First-principles data

We ran BEEF-vdW on LaPt5P in P4/mmm, #123 and found that its heat of formation is -0.66 eV per atom.
When CaNi4AsP2 in P4/mmm, #123 is calculated with PET-OMat-S (machine-learned potential), the isotropic shear modulus μ (Hill approximation) is 58.05 GPa, the Hill-averaged Young's modulus is 150.8 GPa, the second-order elastic constant C11 is 225.7 GPa, the second-order elastic constant C12 is 64.89 GPa, the second-order elastic constant C13 is 84.59 GPa and the second-order elastic constant C33 is 205.1 GPa.
We ran GFN1-xTB (tight binding) on InAl5P6 in R3, #146 (cell parameters taken from InGa5P6) (remark: without LO-TO splitting) and found that its highest phonon wavenumber at q = 0 (without LO–TO splitting) is 367 cm^-1.
When Rh2Cu3 in I4/mmm, #139 (pressure: 16 GPa) is calculated with HISS (remark: doubtful: it relaxed to a cell whose proportions differ from the given one's by over 8%), the net spin moment is 0.48 μB per atom.
We ran HSE on LiCa2SbO in P4/mmm, #123 and found that its calculated minimum vertical band gap is 0.961 eV.
When HgPb2ICl3 in Cm, #8 is calculated with MACE-MPA-0 (machine-learned potential) (remark: doubtful: it relaxed to a cell whose proportions differ from the given one's by over 8%), the transverse wave speed cT in a polycrystalline solid is 0.757 km s⁻¹ and the θD from elastic constants is 71.98 K.
We ran HSE on Li2AgAs in P6_3/mmc, #194 and found that its DOS within ~0.2 eV of EF is 0.031 states/eV per atom, its isotropic shear modulus μ (Hill approximation) is 25.07 GPa, its Hill-averaged Young's modulus is 64.18 GPa, its second-order elastic constant C11 is 109.0 GPa, its second-order elastic constant C12 is 60.61 GPa and its second-order elastic constant C13 is 7.15 GPa.
We ran GGA-PBEsol on HgTa2O6 in Imm2 and found that its lowest zone-center optical phonon frequency (negative if imaginary) is 18.87 cm^-1, its direction-averaged optical dielectric constant is 6.402 and its long-wavelength refractive index n∞ averaged over polarisation directions is 2.530.
When TiWInC in P6_3mc, #186 is calculated with LAK, the heat of formation is -0.31 eV per atom.
We ran GGA-PBEsol on ordered Mg0.75Zn0.25O in Pm-3m, #221 (-1% (001) biaxial strain) and found that its average volume per atom is 9.3 Å^3/atom.
When PdCuZnAl in P4mm, #99 is calculated with SCAN, the average volume per atom is 13.2 Å^3/atom.
We ran GGA-PBEsol on SnHfSiGeO7 in P1, #1 and found that its direction-averaged hole mass mh (harmonic mean) is 1.885 m_0, its isotropic shear modulus μ (Hill approximation) is 55.63 GPa, its Hill-averaged Young's modulus is 141.6 GPa, its highest Γ-point phonon frequency of the simulation cell is 918.3 cm^-1, its ν_VRH is 0.273 and its polycrystalline longitudinal elastic wave velocity vl is 5.510 km s⁻¹.
When TaNi in P4/nmm, #129 (+0.75% (001) biaxial strain) is calculated with PET-MAD-S 1.6 (machine-learned potential), the strain energy is 1.865 meV atom⁻¹ and the half-trace of the in-plane stress tensor (compression negative) is 2.805 GPa.
When HfNi4 in I4/m (on the lattice of TaNi4) is calculated with LDA, the DOS within ~0.2 eV of EF is 1.016 states/eV per atom.
When MnCo3 in Pm-3m, #221 is calculated with r²SCAN, the average volume per atom is 11.7 Å^3/atom.
When MoRu2 in I4/mmm, #139 is calculated with HISS+SOC, the calculated bandgap energy is 0.00 eV.
We ran HSEsol+SOC on Ga2Al4N5P in P3m1, #156 (under biaxial strain of +2.25% in the (11-20) plane, other dimensions fixed) and found that its DOS within ~0.4 eV of EF is 0.034 states/eV per atom, its strain energy is 15.26 meV atom⁻¹ and its half-trace of the in-plane stress tensor (compression negative) is 8.888 GPa.
We ran HSE on NaAgHgGeSSe3 in P1, #1 (+1% (010) biaxial strain) and found that its average volume per atom is 27.0 Å^3/atom.
We ran TPSS on TiMoN2 in P312, #149 and found that its calculated bandgap energy is 0.00 eV.
When KPd2P2 in I4/mmm, #139 is calculated with GGA-PBEsol, the lowest zone-center optical phonon frequency (negative if imaginary) is 77.07 cm^-1.
We ran r²SCAN on Hg2MnZnS2Se2 in P1, #1 and found that its electron effective mass m* is 0.12 m_0.
When Ru3As7P5 in P1, #1 is calculated with r²SCAN (remark: without LO-TO splitting), the highest phonon wavenumber at q = 0 (without LO–TO splitting) is 427 cm^-1.
When ZrTi2Pt3Si3 in P3m1, #156 is calculated with SCAN+rVV10, the average volume per atom is 17.2 Å^3/atom.
As measured, unstrained CdIn2O4 (Fd-3m) has a volume of 13.75 Å³/atom (diffraction). When spinel cadmium indium oxide (+1.2% (111) biaxial strain) is calculated with HSE, the average volume per atom is 14.0 Å^3/atom.